HSE06 gives Zn4O(AsO4)2 (space group P21/c) a theoretical lowest direct bandgap of 3.80 eV.
HSE06 predicts that Pb2Tb2O7 (space group Fd-3m) (remark: 4f levels left out) has a theoretical lowest direct bandgap of 2.32 eV.
HSE06 predicts that LiGdTe2 (space group R-3m) has a theoretical lowest direct bandgap of 1.79 eV.
HSE06 predicts that V₃MoO₆ (space group C2) has a theoretical lowest direct bandgap of 2.02 eV, a D_calc of 5.51 g cm⁻³ and a ΔE vs. competing phases of 21 meV/atom.
HSE06 predicts that calcium metaantimonate (space group P4₂/mnm) has a theoretical lowest direct bandgap of 2.74 eV.
HSE06+D3 gives antimony oxysulfide (space group P-1) a theoretical lowest direct bandgap of 1.79 eV, a theoretical band gap including spin-orbit coupling of 1.74 eV, a D_calc of 5.20 g cm⁻³ and a ΔE vs. competing phases of -3 meV/atom. Measurements on it find a density of 4.68 g/cm³ (kermesite, specific gravity).
HSE06 predicts that Ga₅P₃Te₃ (space group Pmm2) has a theoretical lowest direct bandgap of 0.50 eV.
HSE06 gives MgSnN2 (space group Pna21) a theoretical lowest direct bandgap of 2.27 eV and a theoretical band gap including spin-orbit coupling of 2.27 eV. Experiment gives MgSnN2 (alloy, Fm-3m) a band gap of 2.3 eV.
HSE06 gives CaCu₂O₂ (space group I4₁/amd) a theoretical lowest direct bandgap of 2.75 eV.
HSE06 gives spinel ZnSc₂S₄ a theoretical lowest direct bandgap of 1.57 eV. As measured, it has a band gap of 2.1 eV (powder, 300 K, optical).
HSE06 predicts that CuZn₂GaTe₄ (space group I-42m) has a theoretical lowest direct bandgap of 1.70 eV and a theoretical band gap including spin-orbit coupling of 1.43 eV.
HSE06 predicts that Y3In5O12 (space group Ia-3d) has a theoretical lowest direct bandgap of 3.51 eV, a theoretical band gap including spin-orbit coupling of 3.50 eV, a D_calc of 6.27 g cm⁻³ and a ΔE vs. competing phases of 103 meV/atom.